Calculated properties

monoclinic HfZrMo2C4 [C2/m, no. 12]
functional: GGA-PBE
theoretical electronic band gap: 0.0 eV

rhombohedral PbSnSSe [R3m, no. 160], (11-20) surface, 8.5 Å slab
functional: GGA-PBE
γ_surf: 0.2 J/m^2

rhombohedral MoAl5 [R-3c, no. 167], point defect W_Mo, 12.5% W doping
functional: GGA-PBE
cell length a: 4.951 angstrom
unit cell dimension c: 26.29 angstrom
average distance from the impurity site to the 12 nearest atoms: 2.793 angstrom
volumetric strain based on volume per atom: -0.009 %

YFeNi3Pt [P-6m2]
functional: SevenNet-0 (machine-learned potential)
compression modulus: 152 GPa

CdHg2ZnS4 [Cm], (010) surface, 10.3 Å film
functional: GGA-PBE
average nearest-neighbor distance: 2.434 angstrom
vertical distance between the film's topmost and bottommost nuclei: 8.784 angstrom
minimum interatomic distance: 2.290 angstrom

orthorhombic FeMoAs2 [Pmn21, no. 31], (1 0 0) surface, 6.7 Å slab
functional: GGA-PBE
magnetization M: 0.6 μB per atom

monoclinic W3MoS6Se2 [Cm, no. 8]
functional: DFT-LDA
remark: doubtful: it includes the strain energy of another functional's geometry
enthalpy of formation: -0.9 eV per atom

hexagonal cadmium telluride, (10-10) surface, 4.0 Å slab
functional: GGA-PBEsol
CBM depth below vacuum: 3.6 eV
experimental value: CdTe (F-43m): electron affinity = 4.28 eV

cristobalite-like boron phosphate, neutral point defect B_P, 30 atoms/cell
functional: DFT-LDA
M_tot per cell: 2 μB
largest single-site spin moment (m_max): 0.382 μB

rock-salt ScC [Fm-3m]
functional: r2SCAN+D3(BJ)
volume: 13 A^3/atom

cubic Ag2O [Pn-3m], (111) surface, 10.9 Å film
functional: DFT-LDA
theoretical electronic band gap: 0.3 eV
experimental value: bulk Ag2O (Pn-3m): band gap = 1.34 eV (powder, UV-Vis diffuse reflectance)

tetragonal LaYB4C4 [P4/m, no. 83]
functional: PET-MAD-S 1.6 (machine-learned potential)
volume: 11 A^3/atom

TiPt2S2Se4 [Cm]
functional: r2SCAN+D3(BJ)
average interlayer spacing: 5.751 angstrom

Bi2Sb2S3Te3, neutral point defect V_Te (site 2 of 3) in a sheet, 20 atoms/cell
functional: optB88-vdW
remark: doubtful
M_tot per cell: 0.198 μB
largest single-site spin moment (m_max): 0.060 μB

monoclinic HfTi2VO8 [P2, no. 3], point defect Sb_Hf, 1 out of 4
functional: GGA-PBEsol
substitution energy: 6.4 eV

tetragonal LaSn2Pb [P4/mmm, no. 123]
functional: r²SCAN
remark: doubtful: it includes the strain energy of another functional's geometry
alloy formation enthalpy from the Pm-3m parent compounds LaSn3 and LaPb3: 5.717 meV atom⁻¹

monoclinic InGa3Al2N6 [Cm, no. 8], neutral point defect V_N (next to 1 Al and 3 Ga), 24-atom supercell, referenced to the pure elements
functional: MACE-MPA-0 (machine-learned potential)
formation enthalpy: 3.8 eV

tetragonal ordered Mg0.5Zn0.5O [P-4m2, no. 115]
functional: HSE
theoretical largest eigenvalue gap in the neighborhood of the Fermi level: 3.564 eV
theoretical HOMO-LUMO gap: 3.564 eV
experimental value: Mg0.5Zn0.5O (alloy, P63mc): band gap = 4.5 eV (film)

rutile tin dioxide [P42/mnm, no. 136], (0 0 1) surface, 4.9 Å slab
functional: DFT-LDA
theoretical lowest direct band-gap energy E_dir: 0.444 eV
experimental value: SnO2 (P42/mnm): band gap = 3.6 eV (n-type)

tetragonal WGeSi [I4mm, no. 107], (1 1 0) surface, 9.3 Å slab
functional: GGA-PBE
average nearest-neighbor distance: 2.560 angstrom
vertical distance between the film's topmost and bottommost nuclei: 7.380 angstrom
minimum interatomic distance: 2.508 angstrom

Bi3Sb3Se3TeS5, sheet
functional: GGA-PBEsol
average nearest-neighbor distance: 2.763 angstrom
thickness between the outermost atoms: 7.075 angstrom
cell length a: 6.939 angstrom
mean nearest-neighbour (NN) distance of tellurium for a coordination number of 3: 2.974 angstrom
mean nearest-neighbour (NN) distance of sulfur for a coordination number of 3: 2.697 angstrom

1T-TiSe2 [P-3m1], sheet, 1 layer
functional: DFT-LDA
vacuum work function: 5.4 eV

LiMgN [Pnma], (001) surface, 10.0 Å film
functional: GGA-PBEsol
γ_surf: 1.9 J/m^2

CdCl2 [Pnnm], (001) surface, 7.8 Å film
functional: PET-OMat-S (machine-learned potential)
γ_surf: 0.1 J/m^2